Task: estimate the PBEsol result for epsilon1-copper germanide in Pmmn, no. 59.
Answer: mean atomic volume 12.2 Å^3/atom

Q: What does PBE+D3(BJ) give for NiAs-type BaO in P63/mmc?
A: The mean atomic volume is 20.5 Å^3/atom.

Task: estimate the PBE result for Ca1 Hf2 O6 Sr1 in P4/mmm, no. 123 (12 GPa).
Answer: mean atomic volume 13.0 Å^3/atom

Task: estimate the MACE-MPA-0 (machine-learned potential) result for In3 N2 Sb1 in Imm2, no. 44.
Answer: mean atomic volume 20.6 Å^3/atom

Q: What does RPBE give for TiO2 (titanium dioxide) in Fd-3m, no. 227?
A: The mean atomic volume is 25.0 Å^3/atom.
Experimentally, TiO2 (P42/mnm) has a volume of 10.41 Å³/atom (diffraction).

Q: What does PBEsol give for Hf1 N2 Nb1 in Pmmn, no. 59?
A: The mean atomic volume is 10.9 Å^3/atom.

Q: What does PBE give for Al1 In1 O3 in Imma, no. 74 (+1% (010) biaxial strain)?
A: The mean atomic volume is 10.4 Å^3/atom.

Task: estimate the r2SCAN result for Ba3Al2Sn2 in Immm (+0.8% biaxial strain in the (001) plane).
Answer: mean atomic volume 36.4 Å^3/atom
When unstrained Ba3Al2Sn2 (Immm) is measured, the volume is 35.41 Å³/atom (diffraction).

Q: What does PBE give for Cu3TaTe4 in P-43m?
A: The mean atomic volume is 27.2 Å^3/atom.

Task: estimate the PET-OMat-S (machine-learned potential) result for Cd3 Mg2 Se1 Te4 in Cm, no. 8.
Answer: mean atomic volume 34.0 Å^3/atom

Task: estimate the PET-OMat-S (machine-learned potential) result for Al3 Cu1 Ni1 Pt1 in P4mm, no. 99.
Answer: mean atomic volume 13.4 Å^3/atom

Q: What does PET-OMat-S (machine-learned potential) give for matlockite-type praseodymium oxychloride?
A: The mean atomic volume is 19.3 Å^3/atom.
In the lab, PrOCl (P4/nmm) shows a volume of 18.63 Å³/atom (diffraction).